Computed values

Q: What does HSE06+D3 give for Cl4 Ga1 Hg1 [#2] (ε_[100] = +1.2%, uniaxial)?
A: The calculated smallest direct gap is 4.122 eV, the total energy per atom referenced to zero strain is 0.042 meV/atom and the uniaxial stress (+ tensile, − compressive) is 0.145 GPa.

Task: estimate the HSE06@PBE result for a sheet of InGa2TeSe2.
Answer: calculated smallest direct gap 1.886 eV

Task: estimate the DD-RSH-CAM result for Hf2 In2 O7 [#12] (at the lattice parameters of Ga<sub>2</sub>Hf<sub>2</sub>O<sub>7</sub>).
Answer: calculated smallest direct gap 4.364 eV

Q: What does HSE06+D3 give for C<sub>2</sub>H<sub>4</sub>S<sub>2</sub> [#33] (+0.75% shear deformation between [010] and [100]) (remark: doubtful: the cell may not be fully relaxed)?
A: The calculated smallest direct gap is 3.283 eV and the total energy per atom referenced to zero strain is 0.103 meV/atom.

Q: What does revPBE0 give for LiLa2TaO6 [P21/c] (at 3 GPa) (remark: doubtful: the step to a band edge, which was taken from another method's bands, may not hold here)?
A: The calculated smallest direct gap is 6.520 eV.

Task: estimate the r2SCAN0 result for Cu2ZnSiS4 [Pmn21] (+4.5% uniaxial strain along [010], other dimensions held).
Answer: calculated smallest direct gap 3.564 eV
When unstrained Cu2ZnSiS4 (wurtz-stannite, Pmn21) is measured, the smallest direct gap is 3.48 eV (single crystal, E parallel to c, extrapolated to 0 K, piezoreflectance).

Q: What does HISS give for C<sub>10</sub>H<sub>6</sub>Ga<sub>2</sub>F<sub>4</sub>N<sub>4</sub> [#12]?
A: The calculated smallest direct gap is 5.475 eV.

Q: What does HSE12 give for O9 Ta3 Y1 [#62] (at the lattice parameters of LaTa<sub>3</sub>O<sub>9</sub>)?
A: The calculated smallest direct gap is 4.630 eV.

Q: What does HSE06 hybrid DFT give for Au1 C4 Cu1 K2 [#123]?
A: The calculated smallest direct gap is 2.952 eV.

Q: What does DFT (PBEsol) give for LaAlCl6 [C2]?
A: The calculated smallest direct gap is 4.208 eV.

Q: What does LMBJ give for Xe [Im-3m]?
A: The calculated smallest direct gap is 9.353 eV.
Experiment gives Xe (solid, Fm-3m) a band gap of 9.33 eV.

Task: estimate the DFT (PBEsol) result for Cd4 O1 S3 [#31] (+3% strain along the [100] axis, no transverse cell relaxation).
Answer: calculated smallest direct gap 0.611 eV

Q: What does HSE06 hybrid DFT give for Mg1 S4 Sn3 [#166] (at the lattice parameters of MgPb<sub>3</sub>S<sub>4</sub>)?
A: The calculated smallest direct gap is 0.498 eV.

Q: What does HISS give for C3 S8 [#2] (pressurized to 1 GPa)?
A: The calculated smallest direct gap is 2.915 eV and the direction-averaged hole mass m<sub>h</sub> (harmonic mean) is 1.150 mₑ.

Task: estimate the evGW0@r2SCAN result for ordered Sr<sub>2</sub>Mg<sub>0.5</sub>Zn<sub>0.5</sub>Sb<sub>2</sub> [#8] (-0.75% biaxial strain parallel to (001)).
Answer: calculated smallest direct gap 1.533 eV

Q: What does r2SCAN+rVV10 give for PbS [P63mc] (+1% biaxial strain in the (0001) plane)?
A: The calculated smallest direct gap is 0.524 eV.
Experimentally, unstrained PbS (rocksalt, Fm-3m) has a smallest direct gap of 0.41 eV (300 K, direct).

Task: estimate the HSE06 hybrid DFT result for Cu2 Nb1 O6 V1 [#146] (ε_[0001] = -3%, uniaxial).
Answer: calculated smallest direct gap 1.907 eV, total energy per atom referenced to zero strain 4.003 meV/atom and uniaxial stress (+ tensile, − compressive) -3.501 GPa

Task: estimate the HSE06+D3(BJ) result for C12H8AuN5O3 [C2] (+1.5% biaxial strain in the (001) plane, other dimensions held).
Answer: calculated smallest direct gap 2.425 eV and direction-averaged hole mass m<sub>h</sub> (harmonic mean) 1.561 mₑ

Q: What does HSE06@PBE give for K4HgP2 [R-3m] (-0.5% biaxial strain in the (11-20) plane)?
A: The calculated smallest direct gap is 1.686 eV.

Task: estimate the DFT-LDA result for B4BiAsSb2 [Amm2] (+1.6% biaxial strain in the (001) plane).
Answer: calculated smallest direct gap 0.314 eV

Q: What does HSE06 hybrid DFT give for Au2 Ba4 Bi1 P1 [#47] (+2.25% shear deformation between [001] and [010])?
A: The calculated smallest direct gap is 0.925 eV, the total energy per atom referenced to zero strain is 0.861 meV/atom and the shear stress is 0.372 GPa.

Q: What does r2SCAN meta-GGA give for monoclinic LaTaO<sub>4</sub>?
A: The calculated smallest direct gap is 3.756 eV.

Task: estimate the rMS-RPBEl result for cinnabar (HgS) (-1.5% biaxial strain parallel to (11-20)).
Answer: calculated smallest direct gap 1.896 eV
In experiments on unstrained HgS (P3221), the band gap is 2.0 eV.

Task: estimate the DSH result for KAg3ZnC6N6 [P312] (on the lattice of KAg3CdC6N6).
Answer: calculated smallest direct gap 6.254 eV